Computed values

rock-salt NbC / GGA-PBEsol / lattice constant a 4.448 Å / density 7.918 g/cm³ / mean distance to the nearest neighbour 2.224 Å / shortest distance from Nb to its first shell of neighbours 2.224 Å / longest distance from Nb to its first shell of neighbours 2.224 Å; vs measured: a = 4.461 Å (γ, fcc (rock-salt)), density = 7.82 g/cm³ (face-centred cubic)
tungsten molybdenum oxide W2MoO9 [Cmmm, no. 65], (001) plane strained biaxially by -1% / GGA-PBEsol / lattice constant a 7.333 Å / lattice constant b 12.67 Å / lattice constant c 3.807 Å / density 5.705 g/cm³ / mean distance to the nearest neighbour 1.891 Å / shortest distance from O to its first shell of neighbours 1.882 Å
TiSeTe [P-3m1, no. 164], (0001) plane strained biaxially by -2% / PBE+D3(BJ) / lattice constant a 3.493 Å / lattice constant c 13.12 Å / density 6.095 g/cm³ / mean distance to the nearest neighbour 2.611 Å / shortest distance from Te to its first shell of neighbours 2.793 Å / longest distance from Te to its first shell of neighbours 2.793 Å; vs measured: unstrained TiSeTe (CdI2 type, P-3m1): density = 5.79 g/cm³ (X-ray diffraction)
tantalum tungsten selenide TaWSe4 [P-6m2, no. 187], (0001) plane strained biaxially by +1.5% / PBE+D3(BJ) / lattice constant a 3.413 Å / lattice constant c 12.43 Å / density 9.012 g/cm³ / mean distance to the nearest neighbour 2.576 Å / shortest distance from Ta to its first shell of neighbours 2.592 Å / longest distance from Ta to its first shell of neighbours 2.592 Å; vs measured: unstrained W0.50Ta0.50Se2 (alloy, CdCl2 type, R-3m): density = 8.999 g/cm³ (powder, X-ray density)
PtNiTe2 [R3m], +1.5% biaxial strain in the (0001) plane / PBE+D3(BJ) / lattice constant a 3.939 Å / lattice constant c 18.60 Å / density 10.14 g/cm³ / mean distance to the nearest neighbour 2.555 Å / shortest distance from Pt to its first shell of neighbours 2.603 Å / longest distance from Pt to its first shell of neighbours 2.625 Å
W8SiCN6 [Fmm2], -1% uniaxial strain along [100] / GGA-PBEsol / lattice constant a 5.757 Å / lattice constant b 5.831 Å / lattice constant c 20.43 Å / density 15.45 g/cm³ / mean distance to the nearest neighbour 2.192 Å / shortest distance from C to its first shell of neighbours 2.259 Å
ordered Si2.5Ge0.5C2 [R3m, no. 160] / GGA-PBEsol / lattice constant a 3.051 Å / lattice constant c 44.47 Å / density 3.628 g/cm³ / mean distance to the nearest neighbour 1.938 Å
TiW3 intermetallic [P2/m, no. 10] / LDA / lattice constant a 2.727 Å / lattice constant b 4.396 Å / lattice constant c 5.153 Å / density 16.38 g/cm³ / mean distance to the nearest neighbour 2.676 Å / β of the conventional cell 100.4 °
Si6C4SnGe [P1, no. 1] / r²SCAN / lattice constant a 3.194 Å / lattice constant b 5.659 Å / lattice constant c 9.226 Å / density 4.122 g/cm³ / mean distance to the nearest neighbour 2.004 Å / shortest distance from Sn to its first shell of neighbours 2.473 Å
SnGe3 [P-3m1], +4.5% biaxial strain in the (0001) plane / GGA-PBEsol / lattice constant a 4.351 Å / lattice constant c 13.48 Å / density 5.058 g/cm³ / mean distance to the nearest neighbour 2.530 Å / shortest distance from Ge to its first shell of neighbours 2.465 Å / longest distance from Ge to its first shell of neighbours 2.662 Å
lanthanum iron aluminum oxide La3FeAl2O9 [P4/mmm, no. 123], under an applied pressure of 12 GPa / GGA-PBEsol / lattice constant a 3.722 Å / lattice constant c 11.20 Å / density 7.178 g/cm³ / mean distance to the nearest neighbour 2.012 Å / shortest distance from Al to its first shell of neighbours 1.849 Å / longest distance from Al to its first shell of neighbours 1.861 Å
CsNaCd8Bi6 intermetallic [Pmmm, no. 47], (001) plane strained biaxially by +0.75% / GGA-PBE / lattice constant a 4.945 Å / lattice constant b 9.854 Å / lattice constant c 11.06 Å / density 7.111 g/cm³ / mean distance to the nearest neighbour 3.145 Å / shortest distance from Cs to its first shell of neighbours 4.013 Å
InGaP2 [P3m1] / GGA-PBE / lattice constant a 4.053 Å / lattice constant c 19.92 Å / density 4.332 g/cm³ / mean distance to the nearest neighbour 2.441 Å / shortest distance from In to its first shell of neighbours 2.524 Å / longest distance from In to its first shell of neighbours 2.575 Å
In2AsSb [C222], -1.5% uniaxial strain along [100] / GGA-PBE / lattice constant a 3.137 Å / lattice constant b 8.090 Å / lattice constant c 8.106 Å / density 6.883 g/cm³ / mean distance to the nearest neighbour 2.926 Å / shortest distance from In to its first shell of neighbours 2.883 Å
MoFeNi2 intermetallic [Pmmm, no. 47], (001) plane strained biaxially by +2% / GGA-PBEsol / lattice constant a 2.594 Å / lattice constant b 3.745 Å / lattice constant c 4.952 Å / density 9.291 g/cm³ / mean distance to the nearest neighbour 2.443 Å / shortest distance from Fe to its first shell of neighbours 2.476 Å
ordered Sn0.5Si0.5O2 [P21/c, no. 14], under an applied pressure of 2 GPa / GGA-PBEsol / lattice constant a 5.258 Å / lattice constant b 4.538 Å / lattice constant c 5.267 Å / density 5.978 g/cm³ / mean distance to the nearest neighbour 1.818 Å / shortest distance from Sn to its first shell of neighbours 2.017 Å
SnSSe [C2/m, no. 12] / PBE+D3(BJ) / lattice constant a 13.46 Å / lattice constant b 3.760 Å / lattice constant c 6.492 Å / density 5.287 g/cm³ / mean distance to the nearest neighbour 2.628 Å / β of the conventional cell 118.6 °
Au2AsPO8 [C2, no. 5], (001) plane strained biaxially by +1.5% / GGA-PBE / lattice constant a 7.997 Å / lattice constant b 6.352 Å / lattice constant c 7.733 Å / density 5.368 g/cm³ / mean distance to the nearest neighbour 1.707 Å / shortest distance from As to its first shell of neighbours 1.733 Å
ordered FeGe0.5Si0.5 [P-6m2, no. 187], (0001) plane strained biaxially by +2% / GGA-PBEsol / lattice constant a 4.966 Å / lattice constant c 7.577 Å / density 6.540 g/cm³ / mean distance to the nearest neighbour 2.380 Å / shortest distance from Ge to its first shell of neighbours 2.402 Å / longest distance from Ge to its first shell of neighbours 2.483 Å
kesterite Cu2ZnSnSe4 [I-4] / GGA-PBE / lattice constant a 5.769 Å / lattice constant c 11.53 Å / density 5.429 g/cm³ / mean distance to the nearest neighbour 2.469 Å / shortest distance from Zn to its first shell of neighbours 2.494 Å / longest distance from Zn to its first shell of neighbours 2.494 Å; vs measured: a = 5.68 Å (kesterite), density = 5.68 g/cm³ (tetragonal, experimental)
barium hafnium oxide Ba2Hf7O16 [R-3, no. 148] / GGA-PBEsol / lattice constant a 6.413 Å / lattice constant c 26.95 Å / density 9.240 g/cm³ / mean distance to the nearest neighbour 2.123 Å
Mg2Ni3Ga intermetallic [R-3m, no. 166] / GGA-PBEsol / lattice constant a 4.958 Å / lattice constant c 11.37 Å / density 6.060 g/cm³ / mean distance to the nearest neighbour 2.510 Å / shortest distance from Ni to its first shell of neighbours 2.374 Å / longest distance from Ni to its first shell of neighbours 2.849 Å
gadolinium scandium oxide GdScO3 [Pnma, no. 62], uniaxially strained by -1.5% along [100] / GGA-PBE / lattice constant a 5.697 Å / lattice constant b 8.069 Å / lattice constant c 5.541 Å / density 6.525 g/cm³ / mean distance to the nearest neighbour 2.141 Å / shortest distance from Sc to its first shell of neighbours 2.094 Å; vs measured: GdScO3 (orthorhombic perovskite, Pnma): a = 5.745, b = 7.931, c = 5.481 Å (Pnma setting, powder X-ray diffraction, on the paper's own axes); unstrained GdScO3 (perovskite, Pnma): density = 6.638 g/cm³ (from unit-cell volume)
PtPdSi2 [Pmc21], +3.6% biaxial strain in the (010) plane / GGA-PBE / lattice constant a 3.685 Å / lattice constant b 5.878 Å / lattice constant c 5.827 Å / density 9.411 g/cm³ / mean distance to the nearest neighbour 2.457 Å / shortest distance from Pd to its first shell of neighbours 2.469 Å